crystal	symmetry	case	functional	remark	result	observed
SnCuNi<sub>2</sub>	Ama2	-	PET-MAD-S 1.6 (machine-learned potential)	-	V/N 12.9 Å³/atom	SnCuNi2 (Fm-3m): volume 13.05 Å³/atom (diffraction)
FeBaF<sub>4</sub>	Cmc2<sub>1</sub>	ferromagnetic	GGA-PBE	-	magnetic moment per atom 0.67 μB per atom	-
FePd	Pm-3m	lattice parameters set to CoFe values	DFT-LDA	without LO-TO splitting	highest optical phonon frequency at Γ 295 cm^-1	-
Sn2Si3C4Ge	Cm	+2% biaxial strain in the (001) plane	r2SCAN meta-GGA	doubtful: the k-mesh, or the interpolation on it, may be too coarse	D(E) averaged from about 0.2 eV below to about 0.2 eV above E<sub>F</sub> 0.083 states/eV per atom	-
Sn<sub>5</sub>CdMg<sub>2</sub>Se<sub>8</sub>	Pm	(001) plane strained biaxially by +1.6%	rev-vdW-DF2	-	first-shell Cd bond distance (max.) 2.757 Å; perpendicular strain ε<sub>⊥</sub> along the (001) normal -0.880 %	-
Tc2FeAs	I-4	-	GGA-PBE	-	maximum site-projected spin moment 2.050 μ_B	-
Cd<sub>4</sub>Ag<sub>5</sub>Mg	P4/mmm	(110) plane strained biaxially by -2%	PET-OMAD-S (machine-learned potential)	-	total energy per atom referenced to zero strain 7.631 meV/atom; average in-plane stress (σ<sub>xx</sub> + σ<sub>yy</sub>)/2 (tensile > 0) -3.593 GPa	-
Pb<sub>4</sub>SSe<sub>3</sub>	Pmm2	-	r2SCAN+rVV10	-	mass density 8.021 g cm⁻³; mean nearest-neighbour (NN) spacing 3.008 Å; a 4.309 Å; cell parameter along the b axis 12.23 Å; c-axis lattice parameter 4.313 Å; average nearest-neighbor distance at the 3-coordinate Pb site 3.020 Å	-
Cs2NaInCl6	Fm-3m	-1.6% biaxial strain in the (001) plane	optB88-vdW	-	total energy per atom referenced to zero strain 2.662 meV/atom; average in-plane stress (σ<sub>xx</sub> + σ<sub>yy</sub>)/2 (tensile > 0) -0.950 GPa	-
Al<sub>2</sub>Ga<sub>3</sub>InN<sub>6</sub>	P3m1	-	GGA-PBEsol	-	CBM effective mass 0.18 m_0	-
chrysoberyl (beryllium aluminate)	-	sheared by +1.12% between the [001] and [100] axes	GGA-PBE	-	reciprocal of the direction-averaged inverse hole effective mass 1.136 m_0; total energy per atom referenced to zero strain 0.454 meV/atom; shear stress σ<sub>s</sub> 1.550 GPa	-
BaTiO3	Amm2	+1% biaxial strain in the (001) plane	DFT-LDA	-	a 3.974 Å; cell parameter along the b axis 5.661 Å; c-axis lattice parameter 5.586 Å; mass density 6.162 g cm⁻³; mean nearest-neighbour (NN) spacing 2.067 Å; shortest O–X distance (X in the first shell) 1.872 Å	BaTiO3 (Amm2): a = 3.99, b = 5.669, c = 5.682 Å (diffraction, on the paper's own axes); unstrained BaTiO3 (tetragonal, P4mm): density 6.016 g/cm³ (powder, X-ray density, XRD Rietveld)
FeMn<sub>3</sub>P<sub>4</sub>	Pm	+1.5% (010) biaxial strain, out-of-plane dimension fixed	MACE-MPA-0 (machine-learned potential)	-	total energy per atom referenced to zero strain 8.289 meV/atom; average in-plane stress (σ<sub>xx</sub> + σ<sub>yy</sub>)/2 (tensile > 0) 7.408 GPa	-
Mn<sub>2</sub>PtMo	F-43m	-	GGA-PBEsol	-	mass density 12.15 g cm⁻³; mean nearest-neighbour (NN) spacing 2.611 Å; a 6.029 Å; average nearest-neighbor distance at the 8-coordinate Mo site 2.611 Å	-
Cd<sub>3</sub>SeTe<sub>2</sub>	Imm2	-	PET-MAD-S 1.6 (machine-learned potential)	-	V/N 33.0 Å³/atom	-
GeO2	C2/c	+1% biaxial strain in the (001) plane, other dimensions held	PET-OMAD-S (machine-learned potential)	-	total energy per atom referenced to zero strain 0.687 meV/atom; average in-plane stress (σ<sub>xx</sub> + σ<sub>yy</sub>)/2 (tensile > 0) 0.692 GPa	-
Co3VAlO6	Cm	-	PBE+U	-	magnetic moment per atom 0.00 μB per atom	-
NiPd	Pm-3m	-	GGA-PBEsol	-	E<sub>f</sub> 0.09 eV/atom	-
glaserite-type NaK<sub>3</sub>Se<sub>2</sub>O<sub>8</sub>	-	uniaxial strain ∥ [1-100]: -3%	r2SCAN meta-GGA	doubtful	reciprocal of the direction-averaged inverse hole effective mass 3.056 m_0	-
L10 FeNi	P4/mmm	+1% (001) biaxial strain, out-of-plane dimension fixed	WC	-	calculated VBM–CBM gap 0.00 eV	-
Ge<sub>3</sub>Hf<sub>2</sub>SnO<sub>9</sub>	P3m1	-	HSE06@PBE	-	calculated minimum direct energy gap 4.768 eV	-
HgCd4S3Se2	R3m	-	MACE-MPA-0 (machine-learned potential)	-	lowest optical phonon frequency at Γ (imaginary shown as negative) 19.87 cm^-1	-
TiSiC<sub>2</sub>	P6<sub>3</sub>mc	uniaxial strain ∥ [1-100]: -4.5%	SevenNet-l3i5 (machine-learned potential)	-	lowest optical phonon frequency at Γ (imaginary shown as negative) 76.73 cm^-1	-
AlGa<sub>4</sub>NAs<sub>4</sub>	I-4m2	-	GFN1-xTB (tight binding)	-	c<sub>44</sub> 35.60 GPa; Hill-averaged Poisson ratio 0.298; H<sub>V</sub> (empirical estimate) 4.528 GPa; longitudinal wave velocity of the polycrystalline aggregate 4.601 km/s; S-wave velocity of the polycrystalline material 2.469 km/s; elastic Debye temperature θ<sub>D</sub> 297.9 K	-